r2SCAN meta-GGA run on TiZnGa, (11-20) thin film, about 8 Å thick, with indium in place of the outermost gallium finished: E_vac − E_F = 4.59 eV
DFT-LDA run on Ba₄Se₃Te in Pmmm finished: atomic volume = 35.9 Å³ per atom
HSE06 hybrid DFT run on In₂Ga₂AlN₅ in Cm finished: theoretical widest band gap in the vicinity of the Fermi level = 1.914 eV, theoretical E_LUMO − E_HOMO = 1.914 eV
GW (G0W0@r2SCAN) run on Cd₇HgS₄Se₄ in P1, neutral Se vacancy (V_Se) (site 2 of 4), calculated in a cell of 32 atoms finished: theoretical widest band gap in the vicinity of the Fermi level = 1.834 eV, theoretical E_LUMO − E_HOMO = 1.834 eV
DFT-LDA run on V₃Ru in Cmcm (remark: doubtful: it includes the strain energy of another functional's geometry) finished: E_form = -0.27 eV per atom
SCAN+rVV10 run on KAuTe₂ in P4/mbm, (1 0 0)-oriented surface, 16.1 Å thick finished: ionization potential (IP) = 5.33 eV
HSE06 hybrid DFT run on IrPtGe₂ in P2₁/m, (0 0 1)-oriented surface, 6.2 Å thick finished: DOS within ~0.2 eV of E_F = 0.312 states/eV per atom
HSE06 hybrid DFT run on TaIrRh in P6₃/mmc, (10-10)-oriented surface, 3.8 Å thick finished: theoretical band gap = 0.00 eV
DFT (PBEsol) run on MoNi₃ in Pmmn finished: atomic volume = 11.4 Å³ per atom; vs experimental value: volume = 11.90 Å³/atom (diffraction)
DFT (PBEsol) run on YScSe₂ in P-3m1 finished: elastic modulus C13 = 72.53 GPa, elastic modulus C33 = 148.6 GPa, elastic modulus C44 = 76.05 GPa, VRH Poisson's ratio = 0.262, aggregate compressional wave velocity V_P = 5.220 km s⁻¹, transverse sound velocity v_t of the polycrystalline aggregate = 2.963 km s⁻¹
r2SCAN meta-GGA run on AmP in Fm-3m, neutral Am vacancy, 32-atom cell finished: DOS within ~0.4 eV of E_F = 2.039 states/eV per atom, spin polarization ratio near the Fermi energy = 87.60 %, total spin magnetic moment of the cell = 87.29 Bohr magnetons, largest local magnetic moment (spin contribution) = 5.912 Bohr magnetons
r2SCAN+rVV10 run on Rb2VSe5 in C2, (001) surface, 14.8 Å film (remark: not the ground state) finished: largest local magnetic moment (spin contribution) = 0.072 Bohr magnetons
BLYP run on Cs2KIrF6 in Fm-3m (remark: without LO-TO splitting) finished: maximum zone-center phonon frequency (no LO-TO splitting) = 507 cm⁻¹
r2SCAN meta-GGA run on In₂SnMoO₈ in Cmmm, (1 0 0)-oriented surface, 10.0 Å thick finished: surface energy γ = 2.02 J/m²
PBEsol+DMFT run on Ir₃Co in Pmmm finished: largest lasting magnetic moment of any d shell in the paramagnetic regime = 0.558 Bohr magnetons, maximum short-time (τ = 0) d-shell moment = 1.596 Bohr magnetons
HISS+SOC run on K₂MgGeS₄ in C2, (1 0 0)-oriented surface, 10.6 Å thick finished: theoretical minimum direct band gap = 4.015 eV